Computed values

Within r2SCAN, In3S4 in C2/m is found to have a shear modulus of 31 GPa and a Young's modulus of 77 GPa. Fe8O9 in P-1 was studied in r2SCAN+U, where its shear modulus equals 68 GPa and its Young's modulus equals 178 GPa. CuAu-I AlGaAs2 was studied in r2SCAN, where its shear modulus equals 46 GPa and its Young's modulus equals 115 GPa. Ca2PbS3 in P-3m1 was studied in r2SCAN+rVV10, where its shear modulus equals 39 GPa and its Young's modulus equals 97 GPa. Within r2SCAN+rVV10, Hf3Pt4S14 in R-3 is found to have a shear modulus of 23 GPa and a Young's modulus of 59 GPa. Nb3Bi2Te5 in R3m was studied in r2SCAN+rVV10, where its shear modulus equals 66 GPa and its Young's modulus equals 161 GPa. Within r2SCAN, Ti2MnO4 in Pnnm is found to have a shear modulus of 56 GPa and a Young's modulus of 151 GPa. Within r2SCAN+rVV10, MoNb2O8 in P21/c is found to have a shear modulus of 74 GPa and a Young's modulus of 178 GPa. Within r2SCAN+rVV10, SnSr10RbSb9 in Cc is found to have a shear modulus of 22 GPa and a Young's modulus of 55 GPa. ZrRh2NiO6 in R3 was studied in r2SCAN, where its shear modulus equals 72 GPa and its Young's modulus equals 195 GPa. Within r2SCAN, HgMg2BiNa7TeO12 in P2 is found to have a shear modulus of 51 GPa and a Young's modulus of 129 GPa. Within r2SCAN, W4Ti3C7 in R-3m is found to have a shear modulus of 251 GPa and a Young's modulus of 604 GPa. Within r2SCAN, AlGaZn2Li4 in P-4m2 is found to have a shear modulus of 42 GPa and a Young's modulus of 98 GPa. As measured, ZnCu (Pm-3m) has a shear modulus of 36.9 GPa (298 K, Hill average of single-crystal elastic constants, ultrasonic). As measured, ZnCu (bcc) has a Young's modulus of 98.067 GPa (polycrystal). ZnCu in P-6m2 was studied in r2SCAN+rVV10, where its shear modulus equals 46 GPa and its Young's modulus equals 123 GPa. Within r2SCAN, Ga5ZnGe2N8 in P-42m is found to have a shear modulus of 91 GPa and a Young's modulus of 233 GPa. Within r2SCAN, Ca2Pb3Si3O11 in P-6 is found to have a shear modulus of 32 GPa and a Young's modulus of 79 GPa. Within r2SCAN+U, delafossite CoAgO2 in R-3m is found to have a shear modulus of 59 GPa and a Young's modulus of 160 GPa. Within r2SCAN, Ru4ZnSi3 in R-3m is found to have a shear modulus of 119 GPa and a Young's modulus of 310 GPa. Ga6Sr5O14 in P21/c was studied in r2SCAN, where its shear modulus equals 37 GPa and its Young's modulus equals 100 GPa. Within r2SCAN, CuNi2Mn3 in P-3m1 is found to have a shear modulus of 55 GPa and a Young's modulus of 145 GPa. Sn2TlBr5 in I4/mcm was studied in r2SCAN, where its shear modulus equals 8 GPa and its Young's modulus equals 21 GPa. In experiments on Sm2O3 (Ia-3), the Young's modulus is 183 GPa (cubic). In experiments on Sm2O3 (C2/m), the shear modulus is 54.8 GPa (polycrystal, room-temperature moduli extrapolated linearly to zero porosity). Sm2O3 in Ia-3 was studied in r2SCAN, where its shear modulus equals 58 GPa and its Young's modulus equals 152 GPa. MoOF2 in Cmcm was studied in r2SCAN+U+rVV10, where its shear modulus equals 45 GPa and its Young's modulus equals 112 GPa. AlScDy2O6 in P21/c was studied in r2SCAN+rVV10, where its shear modulus equals 108 GPa and its Young's modulus equals 275 GPa. Within r2SCAN+rVV10, SrPb4SeS4 in I4/m is found to have a shear modulus of 31 GPa and a Young's modulus of 79 GPa. Within r2SCAN+rVV10, ScBr3 in R-3c is found to have a shear modulus of 22 GPa and a Young's modulus of 53 GPa. Within r2SCAN, PdP in P63/mmc is found to have a shear modulus of 40 GPa and a Young's modulus of 110 GPa. Ru7LiN2 in R3m was studied in r2SCAN, where its shear modulus equals 159 GPa and its Young's modulus equals 399 GPa. Within r2SCAN, Ba3Cs2O in Pmmn is found to have a shear modulus of 2 GPa and a Young's modulus of 5 GPa. TaVO5 in P4/n was studied in r2SCAN+rVV10, where its shear modulus equals 59 GPa and its Young's modulus equals 135 GPa. Within r2SCAN, HgLi3 in Pm-3m is found to have a shear modulus of 12 GPa and a Young's modulus of 32 GPa. Sc2Zn2O5 in R3m was studied in r2SCAN, where its shear modulus equals 56 GPa and its Young's modulus equals 150 GPa.